crystal; symmetry; system; observed; method; remark; result
Sr2MgTeO6; I4/m; -; -; r2SCAN; -; formation energy per atom -2.55 eV atom⁻¹
Hf2ZrGeO8; I-42m; -; -; r2SCAN; -; bulk modulus K 224 GPa
L11 PtCu; R-3m; (02-21) surface; -; r2SCAN; -; surface energy 1.95 J/m²
Cu3WO6; Pa-3; -; volume = 11.75 Å³/atom (diffraction); r²SCAN+U; -; cell volume per atom 11.8 A^3/atom
Li13InNb14O28; R3; -; -; r2SCAN; -; "density 5.76 g/cm³; decomposition energy (negative if stable) 95 meV atom⁻¹; cohesion energy 5.91 eV atom⁻¹"
Ca10V6O25; P-6; -; -; r²SCAN+rVV10; -; formation energy per atom -3.13 eV atom⁻¹
IrMo2O6; P42/mnm; -; -; r2SCAN; -; "maximum local moment m_max 0.29 Bohr magnetons; magnetization 0.12 T; abs(P(EF)) 96 %; energy change from FM to the most stable non-FM ordering 6 meV per magnetic atom"
GdIn11Ge6Te36; P1; -; -; r²SCAN+rVV10; -; formation energy per atom -0.19 eV atom⁻¹
La3Mg2Si3; P63/mcm; -; -; r²SCAN+rVV10; -; cell volume per atom 26.1 A^3/atom
AlIr2O6; P42/mnm; (101) surface; -; r2SCAN; -; work function Φ 6.57 eV
ordered NiIn0.5Al0.5; Fm-3m; -; -; r2SCAN; -; "density 7.98 g/cm³; decomposition energy (negative if stable) 130 meV atom⁻¹; cohesion energy 4.14 eV atom⁻¹; electronic density of states at the Fermi level N(EF) 0.41 per eV per atom"
ilmenite-type magnesium metagermanate; R-3; -; MgGeO3 (Pbca): optical gap = 5.68 eV (polycrystal, 295 K, diffuse reflectance); HSE06+D3; -; calculated Eg 6.25 eV
Ni16CoSi7O32; P-43m; -; -; r²SCAN+U; the magnetic order is undecided; magnetic moment per atom 0.20 μB per atom
CaPbV2O8; Cc; -; -; r²SCAN+U; -; magnetic moment per atom 0.00 μB per atom
Sr2RuH6; Fm-3m; -; -; HSE06; -; "calculated smallest direct gap 3.69 eV; calculated band-gap energy (incl. SOC) 3.55 eV"
ordered MnSb0.5As0.5; P-6m2; -; -; r2SCAN; -; bulk modulus K 57 GPa